First-principles data

As measured, CaMoO4 (I41/a) has a = 5.226, c = 11.43 Å (scheelite, 298 K, X-ray diffraction). vdW-DF3-opt2 predicts that scheelite-type CaMoO4 in I41/a has an a of 5.219 angstrom and a unit cell dimension c of 11.352 angstrom.
Experiment gives SrBi2O6 (P-31m) a = 5.541, c = 5.34 Å (diffraction). LAK gives trigonal SrBi₂O₆ in No. 162 an a of 5.631 angstrom and a unit cell dimension c of 5.340 angstrom.
In experiments on PtAl (P213), a = 4.863 Å (FeSi type, powder XRD with LaB6 standard). r2SCAN+rVV10 predicts that B20 PtAl in P213 has an a of 4.866 angstrom.
Experiment gives TiPd (Pmma) a = 4.55 Å (powder, X-ray diffraction, on the paper's own axes). vdW-DF-cx gives orthorhombic TiPd martensite an a of 4.538 angstrom, a cell length b of 2.760 angstrom and a unit cell dimension c of 4.840 angstrom.